Compound, Space group, System, measured, Theory, Remark, Result
Ba1 Ca1 O6 Ti2, P4mm, -, -, GGA-PBE, -, softest optical mode frequency at q = 0 (negative if unstable) 72.17 cm-1; average electronic part of the relative permittivity 5.458; mean long-wavelength refractive index 2.336; birefringence Δn (ne − no) -0.184
Hf3ZrO8, C222, -, -, r²SCAN, -, crystal density 7.481 g cm⁻³; average nearest-neighbor distance ⟨dNN⟩ 2.053 angstrom; lattice parameter a 5.640 angstrom; lattice constant b 10.53 angstrom; c 5.640 angstrom; ⟨d⟩ from the Zr site to its 6 NNs 2.097 angstrom
B2 TiPt, Pm-3m, -, volume = 16.26 Å³/atom (diffraction), PW91, -, mean atomic volume 16.1 Å3/atom
Ag2 Au1 Sb2, P-3m1, at 2 GPa, -, GGA-PBE, -, electronic density of states near the Fermi level (within about 0.2 eV) 0.372 states/eV per atom
Hf2 La1 Na1 O6, Amm2, -, -, GGA-PBEsol, -, mean atomic volume 13.7 Å3/atom
Mn3FePd3Ni, Imm2, -, -, GGA-PBE, not the ground state, theoretical energy gap 0.00 eV
Ge1 P4 Si1 Zn2, Pc, +2.4% biaxial strain in the (010) plane, -, r²SCAN, -, lattice parameter a 6.399 angstrom; lattice constant b 6.440 angstrom; c 10.09 angstrom; crystal density 3.671 g cm⁻³; average nearest-neighbor distance ⟨dNN⟩ 2.303 angstrom; smallest first-neighbour distance of germanium 2.336 angstrom
HfNbTi2O8, Cmmm, -, -, GGA-PBEsol, -, magnetic moment per atom 0.06 μ_B/atom
Li1 Na1 O6 Ta2, R3, -, -, SevenNet-l3i5 (machine-learned potential), -, polycrystalline shear modulus in the Voigt-Reuss-Hill approximation 65.16 GPa; polycrystalline Young's modulus (Hill) 161.7 GPa; elastic stiffness c11 194.2 GPa; elastic stiffness c12 45.54 GPa; elastic stiffness c13 63.46 GPa; elastic stiffness c33 204.2 GPa
Pb1 S1 Se1 Zn1, Pmm2, -, -, r²SCAN, -, mean atomic volume 28.2 Å3/atom
Co1 Ni2 Ru1 Si8, P2/m, at 5 GPa, -, PET-OMat-S (machine-learned potential), -, mean atomic volume 13.3 Å3/atom
hafnium zirconate (HfZrO4), P2_1/c, -, -, revTPSS, doubtful: it includes the strain energy of another functional's geometry, formation energy -3.45 eV/atom
In2 S1 Se1, P-6m2, -, -, DFT-LDA, -, theoretical Eg^dir 0.424 eV
Hf1 N2 Zr1, Amm2, -, -, LAK, -, electronic density of states near the Fermi level (within about 0.4 eV) 0.230 states/eV per atom
B1 hafnium monocarbide, -, -, -, DFT-LDA, -, mean atomic volume 12.0 Å3/atom
CdI2-type platinum(IV) selenide, -, -, volume = 20.18 Å³/atom (diffraction), r²SCAN+rVV10, doubtful: it relaxed to a cell whose proportions differ from the given one's by over 8%, mean atomic volume 21.2 Å3/atom
Cd1 Cu2 Sn1, P-6m2, -1.2% biaxial strain in the (11-20) plane, -, GGA-PBEsol, doubtful, strain-induced change in total energy 1.156 meV/atom
ilmenite-type lithium metaarsenate, -, +0.8% biaxial strain in the (0001) plane, unstrained LiAsO3 (R-3): volume = 9.48 Å³/atom (diffraction), GGA-PBEsol, -, mean atomic volume 9.8 Å3/atom
CdI2, -, "sheet, +2.25% biaxial strain in its plane", -, WC, -, ionization potential 6.42 eV
copper aluminum telluride (CuAlTe2), -, "2D slab, +6% uniaxial strain in its plane, at right angles to a shortest lattice vector, other dimensions held", -, PW91, -, harmonic average of the effective mass of holes over crystal directions 0.406 mₑ; strain-induced change in total energy 22.73 meV/atom
Si7C3, R3m, +0.75% biaxial strain in the (0001) plane, -, MEAM (force field), -, strain-induced change in total energy 1.253 meV/atom; mean biaxial stress (tension positive) 1.948 GPa
Al1 B1 P2, Pmm2, -, -, r²SCAN+D3(BJ), -, crystal density 2.083 g cm⁻³; average nearest-neighbor distance ⟨dNN⟩ 1.972 angstrom; lattice parameter a 3.470 angstrom; lattice constant b 7.276 angstrom; c 12.60 angstrom; mean first-shell distance at the P site 1.966 angstrom
Ag1 W4, Fmmm, +2.4% biaxial strain in the (001) plane, -, EAM (force field), -, mean atomic volume 16.9 Å3/atom
Cd5 S3 Se2, R3m, at 8 GPa, -, mBJ, -, harmonic average of the effective mass of holes over crystal directions 0.482 mₑ